Computed values

In the lab, undoped LaTaN2O (alloy, C2/m) shows a band gap of 1.9 eV (optical measurement). DFT-r2SCAN gives a neutral O interstitial in LaTaN2O (Pmc21) (40-atom cell) a calculated widest gap near the Fermi level of 1.415 eV and a calculated gap between filled and empty levels of 1.415 eV.

DFT-PBEsol gives the (100) surface of MoRh2Cu (I4/mmm) (5.8 Å film) a work function of 4.90 eV.

DFT-PBEsol gives the (101) face of tetragonal NiAuIn4 (P4/mmm) (film thickness 11.0 Å) a density of states within about 0.2 eV of the Fermi level of 0.572 states/eV per atom.

DFT-r2SCAN gives monoclinic Sn4Ge3C (Cm) a calculated band gap of 0.00 eV.

WC gives the (110) face of tetragonal TaMo (I4/mmm) (film thickness 14.4 Å) (remark: doubtful: it includes the strain energy of another functional's geometry) a surface energy of 3.71 J/m².

DFT (LDA) gives P at the Se position (site 1 of 3) in orthorhombic ordered Cd0.25Hg0.75Se (Pmn2_1) (substitution level 1/16) (remark: doubtful: it includes the strain energy of another functional's geometry) a substitution energy of 1.29 eV.

DFT-r2SCAN gives Ni at the Al position in Nb2AlC MAX phase (P6_3/mmc) (substitution level 1/8) (remark: doubtful) a substitution energy of 1.64 eV.

r²SCAN+D4+SOC gives a neutral Te vacancy in K2ZnTe2 (C2/c) (30-atom cell, from the pure elements) (remark: doubtful: it includes the strain energy of another functional's geometry) a defect formation energy of 3.07 eV.

WC gives the (100) face of tetragonal Rb3AuI2 (I4/mmm) (film thickness 10.2 Å) an electron affinity of 1.69 eV.

DFT-r2SCAN predicts that orthorhombic SnGe6Se3S2Te2 (Imm2) has a volume of 24.8 Å³ per atom.

DFT-PBEsol gives the (110) face of L21 ScNi2Al (film thickness 6.3 Å) a calculated band gap of 0.00 eV.

r²SCAN+SOC predicts that Sb at the Bi position in orthorhombic Sc4ZrNi2Bi (Fmmm) (substitution level 1/4) (remark: doubtful: it includes the strain energy of another functional's geometry) has a substitution energy of -0.81 eV.

PET-OMAD-S (machine-learned potential) gives Al at the Si position in tetragonal Ag3SiTe4 (I-42m) (substitution level 1/5) a substitution energy of -0.56 eV.

DFT-r2SCAN predicts that orthorhombic HfNiBi (Pmma) (remark: doubtful: the average over energy may be far from the value at the Fermi level itself, and can even change the other way) has a density of states within about 0.4 eV of the Fermi level of 0.549 states/eV per atom.

DFT-PBEsol gives tetragonal Co2PtPd (P4/mmm) (remark: without LO-TO splitting) a top optical phonon of 263 cm⁻¹.

r²SCAN+SOC predicts that W at the Ca position in orthorhombic SrCaGaSi (Amm2) (substitution level 1/7) (remark: doubtful: it includes the strain energy of another functional's geometry) has a substitution energy of 4.32 eV.